DFT results

Task: estimate the PET-OMAD-S (machine-learned potential) result for AgAuSc [P4/mmm, No. 123] (remark: without LO-TO splitting).
Answer: highest optical phonon frequency at Γ 232 cm^-1

Q: What does r2SCAN meta-GGA give for SnNiRhLaSb [P4/nmm, No. 129] (biaxially strained by -1% in the (100) plane)?
A: The electronic DOS in a window of about ±0.2 eV centered on the Fermi energy is 0.614 states/eV per atom, the E(ε) − E(0) is 2.787 meV per atom and the mean in-plane normal stress in the tension-positive convention is -2.128 GPa.

Task: estimate the GW (G0W0 from r2SCAN) result for Mg3BN3 [P4/mmm, No. 123] (biaxially strained by -0.75% in the (100) plane).
Answer: calculated minimum direct band gap 1.865 eV

Q: What does vdW-DF-C09 give for Pb3SiSe [Imma, No. 74]?
A: The ΔHf is 0.1 eV per atom.

Q: What does r2SCAN+rVV10 give for AuPtBa4 [C2/m, No. 12]?
A: The volume is 47 A^3/atom.

Task: estimate the HSE06 hybrid DFT result for hexagonal diamond Si [P63/mmc, No. 194].
Answer: calculated band gap Eg 1.0 eV
In experiments on it, the optical gap is 1.2 eV (4H, single crystal).

Task: estimate the HSE06 hybrid DFT result for Rh4Pt [I4/m, No. 87].
Answer: volume 14 A^3/atom

Task: estimate the r2SCAN meta-GGA result for Ru2Sr3O7 [I4/mmm, No. 139].
Answer: volume 13 A^3/atom
As measured, it has a volume of 12.96 Å³/atom (diffraction).

Task: estimate the DFT (PBEsol) result for Pb3CdSe4 [P4/mmm].
Answer: volume 27 A^3/atom

Task: estimate the HSE06+D3(BJ) result for C4H8N3O4As [P1, No. 1] (under 0.5 GPa pressure).
Answer: calculated minimum direct band gap 4.627 eV

Task: estimate the DFT (PBEsol) result for Sc2In2Al3N7 [Cm] (-0.8% uniaxial strain along [010]) (remark: doubtful).
Answer: hole effective mass mh* harmonically averaged over directions 1.077 mₑ

Task: estimate the DFT-LDA result for C22H12Te4 [P-1, No. 2].
Answer: ΔHf 0.2 eV per atom

Task: estimate the r2SCAN meta-GGA result for Ga4AuPt3Sr2 [P-4m2, No. 115] (biaxially strained by -1% in the (001) plane).
Answer: lattice strain Δd/d0 of the (001) planes 1.484 %

Q: What does HSE06 hybrid DFT give for Ni2PdCoSi4 [Pm, No. 6] (biaxially strained by +1.5% in the (001) plane)?
A: The electronic DOS in a window of about ±0.2 eV centered on the Fermi energy is 0.160 states/eV per atom.

Q: What does HSE06 hybrid DFT give for Pt4Ti2HfSb4 [C2, No. 5]?
A: The mass density is 10.81 g/cm³ and the average nearest-neighbor distance is 2.626 angstrom.

Task: estimate the DFT (PBEsol) result for Ag9Zn [Pmmm].
Answer: ΔHf 0.0 eV per atom